First-principles data

Q: What does r²SCAN+D4 give for the InAl2Sb3(100) surface (I-4m2) (film thickness 4.4 Å)?
A: The conduction band minimum below the vacuum level is 3.68 eV.

Q: What does PBEsol+D3(BJ) give for the cubic BaCl2(110) surface (Fm-3m) (film thickness 10.3 Å)?
A: The conduction band minimum below the vacuum level is 0.59 eV.

Q: What does DFT (PBEsol) give for the AlN(10-10) surface (film thickness 8.1 Å)?
A: The conduction band minimum below the vacuum level is 3.17 eV.
In the lab, AlN (wurtzite, P63mc) shows an electron affinity of 1.9 eV (298 K).

Task: estimate the DFT (LDA) result for the ordered HgS0.5Se0.25Te0.25(010) surface (Cm) (film thickness 8.6 Å).
Answer: conduction band minimum below the vacuum level 4.46 eV

Q: What does vdW-DF-C09 give for the ordered Mg0.5Zn0.5O(110) surface (P4/mmm) (film thickness 8.6 Å)?
A: The conduction band minimum below the vacuum level is 3.15 eV.

Task: estimate the DFT (PBE) result for a two-dimensional crystal of 1T-PtSe2 (2L).
Answer: conduction band minimum below the vacuum level 4.44 eV

Task: estimate the PBE+D3(BJ) result for a sheet of BiSbS3 (Cm) (1 layer).
Answer: conduction band minimum below the vacuum level 4.93 eV

Q: What does hybrid DFT (HSE06) give for a two-dimensional crystal of ordered Mg0.5Cd0.5I2?
A: The conduction band minimum below the vacuum level is 3.55 eV.

Q: What does DFT (r2SCAN) give for the ordered Sc0.25Al0.75N(11-20) surface (P3m1) (film thickness 8.0 Å)?
A: The conduction band minimum below the vacuum level is 2.14 eV.

Task: estimate the PBE+D3 result for the Ruddlesden-Popper Ba2PbO4(001) surface (I4/mmm) (film thickness 13.3 Å).
Answer: conduction band minimum below the vacuum level 2.40 eV

Task: estimate the DFT (r2SCAN) result for the ZnSe(110) surface (film thickness 10.0 Å).
Answer: conduction band minimum below the vacuum level 3.63 eV
As measured, the (110) surface of ZnSe (F-43m) has an electron affinity of 4.12 eV ((110) face, photoemission ionisation energy minus band gap).

Task: estimate the revPBE result for the B2NP(11-20) surface (R3m) (film thickness 5.8 Å).
Answer: conduction band minimum below the vacuum level 4.07 eV

Task: estimate the DFT (PBEsol) result for the (010) surface of Ge2Sb2Te5 (Cm) (6.0 Å film).
Answer: conduction band minimum below the vacuum level 3.86 eV

Q: What does DFT (PBEsol) give for the ordered Hf0.5Ti0.5O2(100) surface (P-421m) (film thickness 9.5 Å)?
A: The conduction band minimum below the vacuum level is 4.76 eV.

Q: What does HSE06@PBE give for the t-HfO2(100) surface (film thickness 3.6 Å)?
A: The conduction band minimum below the vacuum level is 1.62 eV.
When HfO2 (phase not stated) is measured, the electron affinity is 2.7 eV.

Q: What does DFT (PBEsol) give for the CrTaO4(110) surface (I41md) (film thickness 4.6 Å)?
A: The conduction band minimum below the vacuum level is 4.96 eV.